The (0001) surface of CsC6 in R-3m (another cut) was studied in r²SCAN+rVV10, where its E_surf equals 0.43 J/m².

Cd2SbCl7 in R-3m, No. 166 was studied in r²SCAN+rVV10, where its theoretical density equals 2.82 g cm⁻³, its E_compound − E_competing phases equals 76 meV atom⁻¹ and its energy of cohesion equals 2.69 eV atom⁻¹.

lanthanum tungsten nitride in Pna21, No. 33 was studied in r²SCAN+rVV10, where its theoretical smallest direct gap equals 0.85 eV. As measured, LaWN3 (R3c) has a smallest direct gap of 2.2 eV (powder).

Within PBEsol Born-Oppenheimer dynamics, Al knocked out of GaAs at +2% strain is found to have a threshold displacement energy of 7.14 eV.

Within HSE06 hybrid DFT, Al2Cd2S5 in P-4, No. 81 is found to have a theoretical smallest direct gap of 3.39 eV.

Within r2SCAN meta-GGA, SnCdSm in P-62m, No. 189 is found to have a volume per atom of 26.2 Å^3/atom.

Within r2SCAN meta-GGA, the (010) surface of Ni2CaBaSi2 in Pmc21, No. 26 (without spin polarization) is found to have a vacuum work function of 1.99 eV.

Within r2SCAN meta-GGA, tripotassium orthovanadate in Pnma, No. 62 is found to have a ΔHf of -2.37 eV atom⁻¹.

Within r2SCAN meta-GGA, MgZrN2 in P3m1 is found to have a ΔHf of -1.51 eV atom⁻¹.

AlRuY in Cmcm, No. 63 was studied in r2SCAN meta-GGA, where its volume per atom equals 18.3 Å^3/atom.

Within r2SCAN meta-GGA, CsLiH2 in Pmna is found to have a theoretical smallest direct gap of 2.91 eV.

Hf8Ge13Te3 in P-1, No. 2 was studied in r2SCAN meta-GGA, where its theoretical density equals 9.92 g cm⁻³, its E_compound − E_competing phases equals 26 meV atom⁻¹, its energy of cohesion equals 5.07 eV atom⁻¹ and its density of states at the Fermi level equals 0.18 per eV per atom.

Ba2YBiO6 in R-3 was studied in DD-r²SCANH with spin-orbit coupling, where its theoretical Eg equals 4.74 eV.

Li6O2Te in Fd-3m (element: Li, temperature: 600, vacancies: 2) was studied in PET-MAD, by classical dynamics, where its base-10 logarithm of the lithium tracer diffusivity D* (or its upper bound) at 600 K and 2% vacancies on the Li sublattice, by MD using a universal MLIP equals -5.89 cm²/s, its log₁₀ Li-ion conductivity (or upper bound) at 600 K with 2% Li vacancies from MD with a universal interatomic potential equals -0.59 S/cm and its activation energy for Li diffusion with 2% Li vacancies from MD with a universal potential equals 0.24 eV.

Within r2SCAN meta-GGA, Bi3Ni11As10 in R-3m, No. 166 is found to have a ΔHf of -0.23 eV atom⁻¹.

Within r²SCAN+rVV10, BaSrPt in F-43m is found to have a theoretical density of 6.66 g cm⁻³, an E_compound − E_competing phases of 31 meV atom⁻¹, an energy of cohesion of 4.07 eV atom⁻¹ and a density of states at the Fermi level of 0.34 per eV per atom.

NbS2Cl2 in P-1, No. 2 was studied in HSE06 hybrid DFT, where its theoretical Eg equals 2.52 eV. As measured, NbS2Cl2 (C2/m) has a band gap of 1.89 eV (single crystal, 298 K, indirect, optical absorption).

Within HSE06 hybrid DFT, 2H-GeSi is found to have a theoretical Eg of 0.97 eV. Experimentally, Si0.5Ge0.5 (alloy, amorphous) has an optical gap of 1.45 eV (film, hydrogenated a-Si,Ge:H, about 50 at.% Ge, glow discharge, Tauc plot).

Within G0W0@r²SCAN, SnMgI4 in P2/c, No. 13 is found to have a theoretical G0W0 band gap of 3.59 eV.

Within r2SCAN meta-GGA, Eu2O2I in P-3m1, No. 164 (face: (0 0 1)) is found to have a mean surface energy of the equilibrium morphology of 0.46 J/m², an equilibrium morphology flatness of 1.12, an elongation of the equilibrium crystal shape of 1, a degree of sphericity of the equilibrium crystal habit of 0.86, an E_form (5 nm NP) of -2.797 eV atom⁻¹ and an A({0001})/A_total from the Wulff construction of 25 %.

RhRa in P63/mmc, No. 194 was studied in r2SCAN meta-GGA, where its volume per atom equals 32.1 Å^3/atom.

Within r2SCAN meta-GGA, rock-salt rubidium fluoride in Fm-3m, No. 225 is found to have a ΔHf of -2.87 eV atom⁻¹. In the lab, RbF (Fm-3m) shows a formation enthalpy of -131.8 kcal/mol (298 K).

ilmenite CdSnO3 in R-3 was studied in HSE06 hybrid DFT, where its theoretical Eg equals 2.84 eV. In experiments on it, the band gap is 3.07 eV (ilmenite).

The (001) surface of Au3ThN in P4/nmm, No. 129 was studied in PET-MAD, where its transition-state energy ETS for dissociative adsorption of H2 (ML force field for both relaxation and energies) equals 0.70 eV, its adsorption energy of intact H2 from a machine-learned potential, with geometries optimized by the same potential equals -0.14 eV and its H2 dissociation final-state energy EFS (adjacent fragments, ML potential energies and geometries) equals 0.12 eV.

The (001) surface of LaThPa8 in P4/nmm was studied in r2SCAN meta-GGA, where its E_surf equals 0.61 J/m².

Within r2SCAN meta-GGA, VNaN2 in Pna21, No. 33 is found to have a theoretical smallest direct gap of 1.52 eV.

ZrZn2Ge4O12 in P4/nbm, No. 125 was studied in r2SCAN meta-GGA, where its ΔHf equals -2.09 eV atom⁻¹.

Within HSE06 hybrid DFT, Sr2Pb2Ti3O10 in Fmm2 is found to have a theoretical Eg of 3.16 eV.

The (010) surface of MoNbTa in Fmm2, No. 42 was studied in r2SCAN meta-GGA, where its vacuum work function equals 4.73 eV.

BaBr2·2H2O in C2/c, No. 15 was studied in r2SCAN meta-GGA, where its theoretical density equals 3.83 g cm⁻³, its E_compound − E_competing phases equals -7 meV atom⁻¹ and its energy of cohesion equals 3.76 eV atom⁻¹. Experiment gives it a density of 3.7 g/cm³ (298 K).

AcNi2Al3 in Cmcm was studied in GGA-PBE, where its theoretical density equals 6.59 g cm⁻³, its E_compound − E_competing phases equals -10 meV atom⁻¹, its energy of cohesion equals 4.49 eV atom⁻¹ and its density of states at the Fermi level equals 0.48 per eV per atom.

Within HSE06 hybrid DFT, Be4TeSe3 in P3m1, No. 156 is found to have a theoretical Eg of 2.87 eV.